When ScCoNi4 in F-43m, no. 216 is calculated with DFT (r2SCAN), the bulk modulus is 173 GPa.

We ran DFT (r2SCAN) on Mn3P2 in R32, no. 155 and found that its bulk modulus is 60 GPa.

When K2Ba2OTe2 in I4/mmm, no. 139 is calculated with DFT (r2SCAN), the bulk modulus is 26 GPa.

We ran r2SCAN+rVV10 on Ni2N3O3F7 in P1, no. 1 and found that its bulk modulus is 38 GPa.

When Ta6WBi in Pm-3, no. 200 is calculated with DFT (r2SCAN), the bulk modulus is 206 GPa.

We ran DFT (r2SCAN) on Mn9Co16Si7 in Fm-3m, no. 225 and found that its bulk modulus is 234 GPa.

When V7Tc7Ni3Al4B14 in Amm2, no. 38 is calculated with DFT-PBEsol, the bulk modulus is 263 GPa.

We ran r2SCAN+rVV10 on Sr2PbTe3 in Immm and found that its bulk modulus is 39 GPa.

When CrTiN2 in R-3m, no. 166 is calculated with DFT-PBEsol, the bulk modulus is 296 GPa.

When MgIrZn2 in Fm-3m, no. 225 is calculated with DFT (r2SCAN), the bulk modulus is 140 GPa.

We ran DFT-PBEsol on TiTa2V2C4As in P63/mmc, no. 194 and found that its bulk modulus is 269 GPa.

When Cu5In2Ga3S10 in I-4, no. 82 is calculated with DFT (r2SCAN), the bulk modulus is 80 GPa.

We ran DFT (r2SCAN) on CdTi2Te4 in Fd-3m, no. 227 and found that its bulk modulus is 52 GPa.

We ran DFT-PBEsol on NaCo2Se2 in I4/mmm and found that its bulk modulus is 53 GPa.

When Sr3AgOsO6 in R-3c, no. 167 is calculated with DFT (r2SCAN), the bulk modulus is 108 GPa.

We ran r2SCAN+rVV10 on SrAg2F4 in I4/mmm and found that its bulk modulus is 82 GPa.

Experimentally, Ni(SCN)2 (C2/m) has a bulk modulus of 17 GPa (295 K, synchrotron powder XRD to 4 kbar). We ran r2SCAN+rVV10 on Ni(SCN)2 in C2/m, no. 12 and found that its bulk modulus is 30 GPa.

We ran DFT (r2SCAN) on chi-WCo3 and found that its bulk modulus is 254 GPa.

When Hf2Sn4Ta2O13 in P1, no. 1 is calculated with DFT (r2SCAN), the bulk modulus is 114 GPa.

When ThCr2Si2 in I4/mmm is calculated with DFT (r2SCAN), the bulk modulus is 116 GPa.

We ran DFT (r2SCAN) on Ti2Fe3Co4Si3 in P-3m1, no. 164 and found that its bulk modulus is 229 GPa.

We ran DFT (r2SCAN) on Ti3MoAl2 in P-3m1, no. 164 and found that its bulk modulus is 146 GPa.

In experiments on La4Ni3O8 (I4/mmm), the bulk modulus is 134 GPa (synchrotron powder XRD in a diamond anvil cell). When La4Ni3O8 in I4/mmm is calculated with r2SCAN+U, the bulk modulus is 142 GPa.

When Gd2UO6 in P-3m1 is calculated with DFT (r2SCAN), the bulk modulus is 174 GPa.

When Fe6Al9Ge in P4mm, no. 99 is calculated with DFT (r2SCAN), the bulk modulus is 123 GPa.

We ran DFT (r2SCAN) on RhSeF in P63mc and found that its bulk modulus is 40 GPa.

We ran DFT (r2SCAN) on Zn3MoO6 in C2 and found that its bulk modulus is 129 GPa.

When Cu3PSe2S2 in Pmn21, no. 31 is calculated with r2SCAN+rVV10, the bulk modulus is 83 GPa.

We ran DFT (r2SCAN) on NbMnC2 in R-3m, no. 166 and found that its bulk modulus is 253 GPa.

When Ta4PtC3 in P63/mmc, no. 194 is calculated with DFT-PBEsol, the bulk modulus is 305 GPa.

When Fe7Co8Sn in Pm-3m, no. 221 is calculated with DFT (r2SCAN), the bulk modulus is 190 GPa.

We ran DFT (r2SCAN) on O-Ti2NbAl and found that its bulk modulus is 134 GPa.